Calculations on USI3 (space group Imma, no. 74) with r2SCAN+rVV10 yield an average atomic basin volume of uranium from Bader analysis of 20.0 Å³, an average atomic basin volume of sulfur from Bader analysis of 35.0 Å³ and an average atomic basin volume of iodine from Bader analysis of 48.5 Å³.
Calculations on MgRuGe (space group P4/nmm) with r²SCAN yield a ρλ product along the least favorable axis of 134 ×10⁻¹⁶ Ω m².
Calculations on La$_{2}$NiSn$_{2}$ (space group C2/m) with r²SCAN yield an average atomic basin volume of lanthanum from Bader analysis of 25.0 Å³, an average atomic basin volume of nickel from Bader analysis of 20.9 Å³ and an average atomic basin volume of tin from Bader analysis of 33.4 Å³.
With r²SCAN, we obtain for CePdIn2 (space group Cmcm) a magnetization of 0.16 T and a P(E$_{F}$) of -1 %. When CePdIn2 (Cmcm) is measured, the saturation moment per atom is 0.4 μB (powder, 4.2 K, Faraday balance).
With r²SCAN, we obtain for CaRuSi$_{3}$ (space group I4mm) an electronic density of states at the Fermi level N(E$_{F}$) of 0.39 per eV per atom.
Calculations on InS (space group Pnnm) with r²SCAN yield an elastic constant C$_{11}$ of 20.5 GPa, an elastic constant C$_{12}$ of 26.5 GPa, an elastic constant C$_{13}$ of 15.9 GPa, an elastic constant C$_{22}$ of 112 GPa, an elastic constant C$_{23}$ of 11.0 GPa and an elastic constant C$_{33}$ of 77.1 GPa.
Calculations on In2Mo3O12 (space group Pbcn) with HSE06 yield a theoretical band-gap energy of 5.50 eV.
Calculations on TlAgMnBr$_{4}$ (space group P2$_{1}$/m) with r2SCAN+U+rVV10 yield an electron effective mass for density of states calculations of 0.56 m0, a conduction band effective density of states N$_{c}$ at 300 K of 1e+19 cm^-3, a splitting between the lowest CB and the next like-spin CB of 0.19 eV, a hole effective mass of 2.0 m0, a DOS effective mass m*$_{DOS}$ (holes) of 4.7 m0 and an effective density of states at the valence band edge at 300 K of 2.6e+20 cm^-3.
Calculations on TiTaInC (space group P$\bar{6}$m2) with r²SCAN yield a mean imaginary part of the interband dielectric function from 800 to 2500 nm of 33.
With r²SCAN, we obtain for Ba$_{2}$RhCu$_{3}$Sb$_{4}$ (space group P$\bar{4}$m2) a Drude plasma energy ħΩ_p of 3.41 eV, an RMS Fermi velocity of 5.33 ×10⁵ m/s, a product of resistivity and mean free path of 25.2 ×10⁻¹⁶ Ω m², a minimum plasma frequency of 1.67 eV, an ω$_{p}$,max of 4.01 eV and a ρ × λ (best axis) of 18.7 ×10⁻¹⁶ Ω m².
Calculations on Sm3ReO7 (space group Amm2) with r²SCAN yield a 5d orbital population per Sm atom (occupied states) of 1.2, a centre of gravity of the occupied Sm 5d states with respect to the top of the valence band of -4.45 eV, a 5d orbital population per Re atom (occupied states) of 4.3, a centre of gravity of the occupied Re 5d states with respect to the top of the valence band of -4.80 eV, a 2p orbital population per O atom (occupied states) of 4.9 and a centre of gravity of the occupied O 2p states with respect to the top of the valence band of -4.14 eV.
Calculations on Sr$_{2}$Pt$_{4}$AuSn$_{3}$ (space group P$\bar{4}$m2) with r²SCAN yield a formation enthalpy of -0.77 eV/atom.
With r²SCAN, we obtain for La3Cu2Sn4 (space group C2/m) a Drude plasma energy ħΩ_p of 2.50 eV, an RMS Fermi velocity of 3.60 ×10⁵ m/s, a product of resistivity and mean free path of 31.7 ×10⁻¹⁶ Ω m², a minimum plasma frequency of 1.65 eV, an ω$_{p}$,max of 2.87 eV and a ρ × λ (best axis) of 25.3 ×10⁻¹⁶ Ω m².
Calculations on Ti$_{4}$TaRh$_{5}$ (space group P4/mmm) with r²SCAN yield an electronic density of states at the Fermi level N(E$_{F}$) of 0.69 per eV per atom.
With r2SCAN+rVV10, we obtain for Cs$_{2}$CeS$_{3}$ (space group Cmcm) a formation enthalpy of -1.74 eV/atom.
With r²SCAN, we obtain for Ca$_{2}$Au$_{3}$In$_{4}$Si$_{2}$ (space group Cmmm) a Bader partial charge averaged over Ca sites of 1.45 e, a Bader partial charge averaged over Au sites of -1.29 e, a Bader partial charge averaged over In sites of 0.44 e and a Bader partial charge averaged over Si sites of -0.39 e.